DFT results

formula, space group, case, theory, remark, result, expt.
PtSnSe₂S₂, -, nanosheet, LDA, -, E_vac − E_VBM 6.1 eV, -
orthorhombic RuB₂, -, -, r²SCAN, -, lattice parameter a 2.871 Å; b-axis lattice constant 4.645 Å; unit-cell edge length c 4.040 Å; density 7.563 g/cm^3; average nearest-neighbor distance ⟨dNN⟩ 1.932 Å; separation of the closest pair of atoms 1.820 Å, "a = 4.646, b = 2.866, c = 4.046 Å (orthorhombic, powder XRD, on the paper's own axes), density = 7.567 g/cm³ (X-ray)"
GeBiInTe₄, -, "nanosheet, biaxially strained in-plane by +1%", PBE0, doubtful, electron affinity χ 4.2 eV, -
cubic ReO3, Pm-3m, -, PBE, doubtful, density of states N(E) averaged over approximately EF ± 0.4 eV 0.249 states/eV per atom, -
FeMgB₄, P6/mmm, "(11-20) surface plane, 9.0 Å thick layer", PBEsol, doubtful: it includes the strain energy of another functional's geometry, E_surf 2.0 J/m2, -
Al₂InP₂As, Imm2, -, SCAN, -, hole effective mass mh* harmonically averaged over directions 0.281 m_0, -
Ga₂InAs₃, Imm2, "(100) surface plane, 8.1 Å thick layer", RPBE, doubtful: it includes the strain energy of another functional's geometry, E_surf 0.4 J/m2, -
SnTiO₄, -, "(010) surface slab, ~10 Å thick ({110} of the parent tetragonal lattice), outermost O replaced by S", revPBE, -, work function 5.6 eV, -
ZnLi₂Si₃, P3m1, -, MACE-MPA-0 (machine-learned potential), -, enthalpy of formation -0.1 eV per atom, -
AlBN₂, Amm2, -, vdW-DF, doubtful: the cell and its end members may not have kept one structure, mixing energy relative to BN and AlN in the P-6m2 structure 203.7 meV/atom, -
In3Ga2P4As, Imm2, "(010) surface, 4.1 Å film", PBEsol, -, average nearest-neighbor distance ⟨dNN⟩ 2.396 Å; height difference between the highest and lowest nuclei in the film 6.025 Å; separation of the closest pair of atoms 2.290 Å, -
ordered WS₁.₇₅Te₀.₂₅, Cm, "nanosheet, number of layers: 1", HSE06@PBE, -, computed band-gap energy 2.3 eV, -
B1 ZnO, -, "(001) surface plane, 8.5 Å thick layer", PBE, -, computed minimum vertical band gap 2.255 eV, "bulk ZnO (wurtzite, P63mc): band gap = 3.2 eV"
ZrSiC₂, R3m, "(11-20) surface plane, 9.9 Å thick layer", LDA, -, electron affinity χ 3.2 eV, -
Sn₄Pt, Ccce, "(001) surface plane, 12.8 Å thick layer", PBE, doubtful: it includes the strain energy of another functional's geometry, E_surf 0.7 J/m2, -
Mo₂AlCsO₈, P-3m1, "neutral Al-on-Mo antisite defect (Al_Mo), cell size N_atoms = 36", PBEsol, -, total spin magnetic moment of the cell 3 μB; largest atomic spin magnetic moment 0.795 μB, -